Simulation summary

## BaCu2Ge (Pmmn)
DFT-r2SCAN results
E_f: -0.30 eV per atom

## Al2CS (R-3m)
evGW0 results
calculated electronic band gap: 4.05 eV

## Be4Te3Se (P-4m2)
DFT-HSE06 results
net spin moment: 0.00 Bohr magnetons per atom

## TmMn6Ga2Sn4 (P6/mmm)
DFT-r2SCAN results
shear modulus G: 55 GPa
Young's modulus (Y): 130 GPa

## ordered Mg0.8Cd0.2S (R3m)
DFT-HSE06 results
cell volume per atom: 23.3 Å^3/atom

## GdAgTe2 (P-42_1m), (101) facet
DFT-r2SCAN results
surface energy: 0.45 J m-2

## B2 TiZn (Pm-3m)
DFT-r2SCAN results
E_f: -0.23 eV per atom

## ordered CdTe0.25S0.75 (I-42m), temperature: 300
Boltzmann equation in r2SCAN+rVV10 results
average lattice thermal conductivity at 300 K from the Boltzmann transport equation with r2SCAN: 4.59 W/m·K
lattice thermal conductivity along the least conductive direction at 300 K (BTE, r2SCAN): 4.42 W/m·K
ratio of maximum to minimum directional lattice thermal conductivity at 300 K from the Boltzmann transport equation with the r2SCAN functional: 1.06
mean fractional phonon linewidth at T = 300 K from r²SCAN Boltzmann transport calculations: 1.57 %
wave-like tunneling fraction of the lattice thermal conductivity at 300 K from the Boltzmann transport equation with r2SCAN: 1.90 %

## NbRu (P4/mmm)
DFT-r2SCAN results
bulk modulus B0: 249 GPa

## zinc-blende Ge0.5Si0.5, (210) facet
DFT-r2SCAN results
surface energy: 1.41 J m-2

## LaAsP4 (P2_1/m), temperature: 300
DFT-HSE06 results
phonon thermal conductivity in the direction of highest conductivity at 300 K from HSE06 Boltzmann transport calculations: 6.35 W/m·K
average lattice thermal conductivity without isotope scattering at 300 K from the Boltzmann transport equation using HSE06: 4.88 W/m·K
HSE06-BTE ratio of four-phonon to total scattering for heat-conducting modes at T = 300 K: 4.9 %
phonon mean free path at 50% cumulative lattice thermal conductivity at 300 K (BTE, HSE06): 52.3 nm
lattice thermal conductivity along the a axis at 300 K from the Boltzmann transport equation with HSE06: 3.44 W/m·K
lattice thermal conductivity κb at 300 K from HSE06 BTE calculations: 6.35 W/m·K

## Ca2Au6Si (Fm-3m), (110) facet
DFT-r2SCAN results
work function: 4.18 eV

## ScZr2Ni (Cmcm)
G0W0 from r2SCAN results
G0W0 electron lifetime at 2 eV: 4.2 fs
G₀W₀ IMFP for 2 eV electrons: 0.7 nm
G₀W₀ IMFP for 5 eV electrons: 0.3 nm
G0W0 hole lifetime at 2 eV: 5.0 fs
G0W0 hole inelastic mean free path at 2 eV: 0.8 nm

## Zn2NiSeO6 (R3)
r2SCAN+U results
bulk modulus B0: 152 GPa

## B2 MnNi (Pm-3m), (110) facet
DFT-r2SCAN results
surface energy: 2.03 J m-2

## TbMn2Ge2 (I4/mmm)
r2SCAN, from the Fermi surface results
mean plasma energy ħω_p: 1.74 eV

## Bi3SbO7 (Cmcm)
DFT-r2SCAN results
crystallographic density Dx: 8.86 g/cm³
ΔE vs. competing phases: 40 meV/atom
cohesive energy: 4.05 eV per atom

## CdNi2TeO6 (R3)
r2SCAN+U results
crystallographic density Dx: 6.66 g/cm³
ΔE vs. competing phases: 8 meV/atom

## PrMn2O5 (Pbam)
r2SCAN+U results
E_f: -2.60 eV per atom

## B2 ScRh (Pm-3m)
DFT-r2SCAN results
plasma energy ħω_p (r2SCAN): 4.53 eV
ρ(300 K) for 8 nm × 8 nm wire from r2SCAN: 22.6 μΩ cm
Ziman resistivity ρe-ph at T = 77 K: 0.52 μΩ cm
electron transport lifetime τtr at 300 K (Drude model, r2SCAN): 65.6 fs
temperature coefficient of the phonon-limited resistivity at 300 K in r2SCAN: 0.370 % per K
resistivity anisotropy ρ_max/ρ_min (r2SCAN): 1.00

## Ca2Pt8Si (Amm2)
DFT-r2SCAN results
crystallographic density Dx: 13.88 g/cm³
ΔE vs. competing phases: 31 meV/atom
cohesive energy: 5.70 eV per atom
N(EF): 0.43 per eV per atom

## huntite-type YGa3(BO3)4 (R32), (10-11) surface
r2SCAN+rVV10 results
surface energy: 1.10 J m-2

## La2Ni4AlSi3 (P-4m2)
DFT-r2SCAN results
E_f: -0.74 eV per atom

## Ca(VO)2(PO4)2 (Fdd2)
r2SCAN+U results
cell volume per atom: 11.1 Å^3/atom
expt.: volume 11.15 Å³/atom (293 K, diffraction)

## Nd2MgGe2 (P4/mbm)
DFT-r2SCAN results
bulk modulus B0: 71 GPa

## Ni3ZnSi2 (P1)
DFT-r2SCAN results
E_f: -0.43 eV per atom

## alpha-VTeO4 (P21/c)
r2SCAN+U+rVV10 results
calculated smallest direct gap: 2.06 eV

## ZnGaPS (R3m)
strained cells' levels (r2SCAN, without spin-orbit coupling) results
valence-band deformation potential: 2.8 eV

## Ba3V4O13 (C2/c)
DFT-HSE06 results
net spin moment: 0.00 Bohr magnetons per atom

## La2Al2Ge3 (C2/m), (001) surface
r2SCAN+rVV10 results
surface energy: 0.99 J m-2

## HoFe2Si2 (I4/mmm), (103) facet
DFT-r2SCAN results
surface energy: 1.67 J m-2

## Sn6SiO8 (P6_3mc)
DFT-HSE06 results
calculated electronic band gap: 2.43 eV